Simulation summary

Within MACE-MPA-0 (machine-learned potential), Sr4TiGeO8 (Cmmm) is found to have a volume of 13.6 Å³ per atom.
Within vdW-DF3-opt1, TiAu4 (I4/m) is found to have a calculated band gap of 0.00 eV.
Within DFT (PBEsol), CaPdSn4 (Cmcm) is found to have a formation energy of -0.46 eV per atom.
Within r2SCAN+rVV10, cubic CsFeO2 (remark: not the ground state) is found to have a magnetic moment of 1.25 μB per atom.
NaMg4PAs2 (P4/mmm) was studied in DFT (PBEsol), where its formation energy equals -0.54 eV per atom.
MgAl2Se4 (I-42m) was studied in r2SCAN0, where its calculated band gap equals 4.13 eV.
Within DFT (PBEsol), EuNi2Ga (P63/mmc) (remark: without LO-TO splitting) is found to have a highest zone-center phonon of 268 cm⁻¹.
carbon bisulfide (Cmce) (at p = 2 GPa) was studied in DFT-LDA, where its volume equals 19.1 Å³ per atom.
La4BiSbS4 (P4/mmm) was studied in DFT (PBEsol), where its density of states within about 0.2 eV of the Fermi level equals 0.741 states/eV per atom.
Ag10Au2In3Sn (Pmmm) was studied in r2SCAN meta-GGA, where its calculated band gap equals 0.00 eV.
Within optB88-vdW, Hg3Ni4Si (P4/mmm) (at p = 9 GPa) is found to have a calculated band gap of 0.00 eV.
Within SevenNet-0 (machine-learned potential), HfSiC2 (R3m) (remark: without LO-TO splitting) is found to have a highest zone-center phonon of 836 cm⁻¹.
PtAs2O2 (R-3m) was studied in r2SCAN+rVV10, where its volume equals 16.3 Å³ per atom.
ordered Mg0.5Zn0.5Se0.75Te0.25 (P3m1) (in the Cd2Zn2Se3Te lattice) was studied in PET-OMat-S (machine-learned potential), where its shear modulus (Hill average) equals 18.32 GPa, its Young's modulus (Hill average) equals 46.98 GPa, its elastic constant C11 equals 59.65 GPa, its elastic constant C12 equals 24.12 GPa, its elastic constant C13 equals 20.37 GPa and its elastic constant C33 equals 74.85 GPa.
TlInCl6 (C2) (-1.2% biaxial strain in the (001) plane) was studied in HSE06+D3, where its lattice constant a equals 6.475 Å, its lattice constant b equals 11.21 Å, its lattice constant c equals 6.571 Å, its density equals 3.913 g/cm³, its mean distance to the nearest neighbour equals 2.534 Å and its shortest distance from Cl to its first shell of neighbours equals 2.525 Å.
CaAl2As2 (P6_3/mmc) was studied in evGW0@r2SCAN, where its calculated band gap equals 1.02 eV.
thoreaulite (Ta2SnO6) (under biaxial strain of -4.5% in the (010) plane, other dimensions fixed) was studied in DFT (PBEsol) (remark: doubtful), where its electron effective mass equals 1.50 electron masses.
TlLuTe2 (P63/mmc) (on the lattice of CsLuTe2) was studied in r2SCAN meta-GGA, where its bulk modulus equals 18 GPa.
Within rev-vdW-DF2, ordered SnSSe0.25Te0.75 (P3m1) is found to have a formation energy of -0.27 eV per atom.
Within r2SCAN meta-GGA, Pd8Al (C2/m) (in the Au8Al lattice) is found to have a reflectance at 589 nm of 64.24 %, a refractive index at 589 nm of 2.095, an extinction coefficient at 589 nm of 3.723, a refractive index at 193 nm of 1.014 and an extinction coefficient at 193 nm of 1.342.
Ba2CdSb2 (Cmc2_1) was studied in DFT-LDA (remark: doubtful: it includes the strain energy of another functional's geometry), where its formation energy equals -0.89 eV per atom.
Within r2SCAN meta-GGA, AuSnSb (P2_13) ((001) plane strained biaxially by +2%) is found to have a volume of 25.6 Å³ per atom.
Within HSE06 hybrid DFT, CaAuAs (P-6m2) (+2.4% [1-100] uniaxial strain, lateral dimensions fixed) is found to have a density of states within about 0.2 eV of the Fermi level of 0.163 states/eV per atom and a mean Fermi velocity of 5.124 10⁵ m/s.
La2Sc3LuO9 (P3m1) was studied in HSEsol, where its calculated band gap equals 4.89 eV.
Within r2SCAN meta-GGA, ordered Cu2Al0.5Ga0.5 (Pmc2_1) (in the Au4AlGa lattice) is found to have a density of states within about 0.4 eV of the Fermi level of 0.301 states/eV per atom.
CdMn3Se2Te2 (R3m) (at p = 2 GPa) was studied in HSE06 hybrid DFT (remark: not the ground state), where its calculated band gap equals 0.96 eV.
In4Bi3Sb (I4mm) was studied in LDA (VWN), where its density of states within about 0.2 eV of the Fermi level equals 0.272 states/eV per atom.
ordered Mg0.25Cd0.25Hg0.5Se (P4mm) (in the MgCdHg2S4 lattice) was studied in r2SCAN meta-GGA, where its density of states within about 0.2 eV of the Fermi level equals 0.286 states/eV per atom.
Within MN15-L, sodium monoxide (P4_2/mnm) (remark: doubtful) is found to have a hole mass (harmonic mean over directions) of 2.047 m_e.
VCu3 (P63/mmc) was studied in DFT (PBEsol) (remark: not the ground state), where its lowest optical phonon at the zone centre (negative if imaginary) equals 97.88 cm⁻¹.
Within r2SCAN meta-GGA, Nb3Co8Ni (P3m1) (at p = 12 GPa) is found to have a density of states within about 0.4 eV of the Fermi level of 1.085 states/eV per atom, a spin polarisation near the Fermi level of -30.53 % and a largest spin moment on one atom of 1.408 μB.
Within HSE06+D3(BJ), AgSbS16F6 (C2/c) is found to have a volume of 21.2 Å³ per atom. As measured, AgSbS16F6 (C2/c) has a volume of 21.92 Å³/atom (diffraction).